monoclinic Ta2NbTeI7 (Cm) by HSE06+D3 → computed band gap 1.15 eV
antifluorite Li2Se by HSE06 hybrid DFT → computed band gap 3.81 eV
cubic Ti7MoN8 (Fm-3m) by r2SCAN meta-GGA → computed band gap 0.00 eV
chalcopyrite ZnGeAs2 (I-42d) by HSE06 hybrid DFT → computed band gap 1.02 eV; vs measured: band gap 1.15 eV (chalcopyrite, at Γ)
rhombohedral BaZr(BO3)2 (R-3c) by HSE06 hybrid DFT → computed band gap 6.04 eV
orthorhombic Sr2Au3As (Imm2) by r2SCAN meta-GGA → computed band gap 0.00 eV
monoclinic SrYAgS3 (C2/m) by r2SCAN meta-GGA → computed band gap 1.18 eV
Ag2HgSiSe4 (I-42m) by r2SCAN+rVV10 → computed band gap 0.31 eV
orthorhombic La2Rh5B4 (Fmmm) by r2SCAN meta-GGA → computed band gap 0.00 eV
NH4CdCl3-type RbSnI3 by HSE06 hybrid DFT → computed band gap 2.58 eV
johnbaumite (Ca5(AsO4)3(OH)) (P63) by HSE06 hybrid DFT → computed band gap 6.13 eV
monoclinic V2O3(SO4)2 (C2/c) by r2SCAN meta-GGA → computed band gap 2.24 eV
antiperovskite Ca3GeN, no spin by r2SCAN meta-GGA → computed band gap 0.00 eV
tetragonal MgCdZn2S4 (I-42m) by HSE06 hybrid DFT → computed band gap 3.26 eV
AgCr3O8 (C2/m) by HSE06 hybrid DFT → computed band gap 2.39 eV
monoclinic Mg2NiNb2O8 (C2/c) by HSE06 hybrid DFT → computed band gap 4.46 eV
orthorhombic CsAlBr4 (Pnma) by r2SCAN+rVV10 → computed band gap 5.04 eV
2H-AlN by HSE06 hybrid DFT → computed band gap 5.60 eV; vs measured: band gap 5.9 eV (hexagonal, 293 K)
MgCdS2 (I-42d) by DD-r2SCANH with spin-orbit coupling → computed band gap 4.06 eV
orthorhombic Ba3Al2Ge3 (Cmcm) by DFT (PBEsol) → computed band gap 0.00 eV
rhombohedral CrSnS3 (R-3) by r2SCAN+rVV10 → computed band gap 0.44 eV
MnP-type WP (Pnma) by r2SCAN meta-GGA → computed band gap 0.00 eV; vs measured: band gap 0 eV (B31, a metal, no gap)
BaCu2SnS4 (P3121) by HSE06 hybrid DFT → computed band gap 1.63 eV; vs measured: band gap 1.88 eV (UV-vis diffuse reflectance)
cubic Mg2Zn11 (Pm-3) by r2SCAN meta-GGA → computed band gap 0.00 eV